Computed values

compound  space group  method  volume [Å³/atom]  expt.
As<sub>3</sub>K<sub>4</sub>PSi<sub>2</sub>  Cm  DFT-r2SCAN  29  -
Ni<sub>2</sub>Ti<sub>3</sub>  P4/mmm  r2SCAN+rVV10  14  -
AsLiSr  Pnma  MACE-MPA-0 (machine-learned potential)  23  volume 23.13 Å³/atom (295 K, diffraction)
MoO<sub>8</sub>Tl<sub>2</sub>W  Immm  DFT-PBEsol  13  -
CsN<sub>2</sub>V  Fd-3m  DFT-r2SCAN  18  -
tetragonal intermetallic Ca3CePd4  P4/mmm  DFT-r2SCAN  22  -
O<sub>4</sub>SiZn<sub>2</sub>  I-42m  MACE-MPA-0 (machine-learned potential)  13  O4SiZn2 (R-3): volume 12.46 Å³/atom (diffraction)
IO<sub>2</sub>PbSb  Cmcm  r2SCAN+rVV10  22  -
Zn7S3TeSe3  Cm  DFT-r2SCAN  22  -
La<sub>4</sub>S<sub>5</sub>Se<sub>3</sub>  P1  PET-OMAD-S (machine-learned potential)  24  -
Nb<sub>5</sub>PdTa<sub>2</sub>  I4/mmm  DFT-PBEsol  17  -
BiInO<sub>3</sub>  Pnma  DFT-PBEsol  14  volume 13.99 Å³/atom (diffraction)
Ni<sub>6</sub>TaV<sub>2</sub>Zn<sub>3</sub>  Cmmm  MS-PBEl  12  -
Bi<sub>2</sub>Ca<sub>2</sub>CsRb  P4mm  DFT-PBEsol  43  -
Mo<sub>3</sub>W<sub>5</sub>  R32  DFT-PBEsol  16  -
CuIn<sub>3</sub>La<sub>3</sub>Pt<sub>2</sub>  P-62m  HSE12s  24  -